Calculated properties

HfO8TaTi2 in #12, biaxial ε∥ = +1.5%, (001) plane | r2SCAN | total magnetic moment per atom 0.1 μB/atom
MoPd8 in #139, biaxial ε∥ = -1.5%, (001) plane | MACE-MPA-0 (machine-learned potential) | volume per atom 15 Å³/atom
C16H6N4O4 in P21, at 6 GPa | rVV10 | volume per atom 9 Å³/atom [measured: C16H6N4O4 (P21) at ambient pressure: volume = 10.83 Å³/atom (100 K, diffraction)]
Ca4MgTe5 in #166 | GW (G0W0@PBE) | calculated minimum direct band gap 3.523 eV
O10Sr4Zr3 in #139 | HSE06 | calculated minimum direct band gap 5.103 eV | median energy of optical transitions 10.15 eV
Cr2Ge2Y in #139 | PET-OMat-S (machine-learned potential) (remark: without LO-TO splitting) | highest optical phonon frequency at Γ 293 1/cm
BeMgTe4Zn2 in #156 | PBEsol | calculated minimum direct band gap 1.645 eV
As3Mg2Sb in #36 | HSE06 | unit cell dimension a 12.87 Å | unit cell dimension b 7.382 Å | cell parameter along the c axis 6.953 Å | D_calc 3.974 g/cm^3 | average nearest-neighbor distance 2.576 Å | d_min(Sb–first shell) 2.541 Å
MnSb2Ti in #164 | HSE12 | total magnetic moment per atom 1.2 μB/atom
C4N4PdZn in #132, at a pressure of 3 GPa | MS2 | electron effective mass 1.45 m_0
CdHgSTe in #160, biaxial ε∥ = +2%, (0001) plane | PET-OMat-S (machine-learned potential) | wavenumber of the lowest-lying optical phonon at the Brillouin zone centre (negative if imaginary) 19.45 1/cm
V3W5 in #229 | MACE-MPA-0 (machine-learned potential) | incompressibility 314 GPa